Simulation summary

## HfPd3 (Pm-3m)
PET-OMat-S (machine-learned potential) results
heat of formation: -0.87 eV per atom
experimental value: HfPd3 (P63/mmc): formation enthalpy -0.917 eV per atom

## ZrSe (Cmcm)
r2SCAN-L results
remark: doubtful: it includes the strain energy of another functional's geometry
heat of formation: -1.35 eV per atom

## ordered Hf0.5Zr0.5CuGa (P-3m1), periodic 1/1 multilayer
DFT-HSE06 results
heat of formation: -0.45 eV per atom

## Ti2SnP (P6_3/mmc)
DFT-PBEsol results
heat of formation: -0.87 eV per atom

## aluminum vanadate (Fd-3m)
DFT (LDA) results
remark: doubtful: it includes the strain energy of another functional's geometry
heat of formation: -2.83 eV per atom

## Hf2Sn (I4/mcm)
MS-B86bl results
remark: doubtful: it includes the strain energy of another functional's geometry
heat of formation: -0.35 eV per atom

## Fe2CoPt2Ni (P4mm)
DFT-r2SCAN results
heat of formation: -0.18 eV per atom

## Zr8Rh2FeNi (P422), periodic 1/1 multilayer
DFT-PBEsol results
heat of formation: -0.41 eV per atom

## ZrSnGe2O8 (Cmmm), 1 + 1 superlattice
MACE-MPA-0 (machine-learned potential) results
heat of formation: -2.14 eV per atom

## Y4PdAuPb2 (Pm), periodic 1/1 multilayer
AM05 results
remark: doubtful: it includes the strain energy of another functional's geometry
heat of formation: -0.69 eV per atom

## MnPd2Pt2Ni3 (I4mm), periodic 1/1 multilayer
PET-OMat-S (machine-learned potential) results
heat of formation: -0.14 eV per atom

## LaBrClI (Pm), periodic 3/3 multilayer
DFT-HSE06 results
heat of formation: -2.25 eV per atom

## FeB-type zirconium monogermanide
DFT-HSE06 results
heat of formation: -0.92 eV per atom

## Cu2AuGaSe2S2 (P-42m), periodic 2/2 multilayer
MACE-MPA-0 (machine-learned potential) results
heat of formation: -0.27 eV per atom

## KNbO3 (Amm2)
DFT-PBEsol results
heat of formation: -2.65 eV per atom
experimental value: formation enthalpy -1336 kJ/mol, or -2.769 eV/atom (orthorhombic perovskite, powder, 298 K, oxide melt solution calorimetry with thermochemical cycle)

## Co4Ag (R-3m)
DFT-HSE06 results
remark: doubtful: it includes the strain energy of another functional's geometry
heat of formation: 0.13 eV per atom